According to DFT-LDA, rutile-type CoF2 has a net magnetization of 1.00 μ_B/atom.

According to r2SCAN meta-GGA, tetragonal CuCo2Sn intermetallic in P4/mmm, no. 123 (remark: doubtful: it relaxed to a cell whose proportions differ from the given one's by over 8%) has a net magnetization of 0.79 μ_B/atom.

At the HSE06 hybrid DFT level, NaTmS2 in R-3m shows a net magnetization of 0.50 μ_B/atom.

According to DFT (PBEsol), monoclinic Fe3Co3Pt2 intermetallic in P21/m, no. 11 (2/2 SL) has a net magnetization of 1.69 μ_B/atom.

According to HISS, tetragonal CdCo2In2MgNi2 in P-4m2, no. 115 (1/1 SL) has a net magnetization of 0.43 μ_B/atom.

According to SOGGA, Co4NiPt in P21/m (4 + 4 superlattice) has a net magnetization of 1.30 μ_B/atom.

At the DFT (PBEsol) level, orthorhombic La2Ce2Au3Ga intermetallic in Pmm2, no. 25 (1/1 SL) (remark: doubtful) shows a net magnetization of 0.26 μ_B/atom.

According to LAK, a sheet of CrSCl (two layers, parallel, Cl over Cr) has a net magnetization of 1.00 μ_B/atom.

At the optB88-vdW level, hexagonal cerium copper silicide (CeCuSi) in P63/mmc, no. 194 shows a net magnetization of 0.32 μ_B/atom. Experimentally, it has a saturation moment per atom of 0.4 μB (powder, 4.2 K, magnetization to 35 T extrapolated to zero field).

According to HSE06 hybrid DFT, monoclinic CrLiNaSe4Ti in P2/m, no. 10 (1/1 SL) has a net magnetization of 0.50 μ_B/atom.

According to DFT (PBEsol), orthorhombic MoWFe6 intermetallic in Amm2, no. 38 (1/1 SL) has a net magnetization of 1.30 μ_B/atom.

According to vdW-DF2, Fe3CoPd2 in P2/m has a net magnetization of 1.73 μ_B/atom.

At the BEEF-vdW level, tetragonal Fe2CoPt intermetallic in I4/mmm, no. 139 shows a net magnetization of 1.88 μ_B/atom.

At the DFT-LDA level, monoclinic lithium titanium chromium selenide (Li2TiCrSe4) in P2/m, no. 10 shows a net magnetization of 0.46 μ_B/atom.

According to DFT (PBEsol), orthorhombic FeCoPt2 intermetallic in Pmm2, no. 25 has a net magnetization of 1.33 μ_B/atom.

At the r2SCAN meta-GGA level, tetragonal AuCaCoGeSi in P-4m2, no. 115 (4/4 SL) shows a net magnetization of 0.30 μ_B/atom.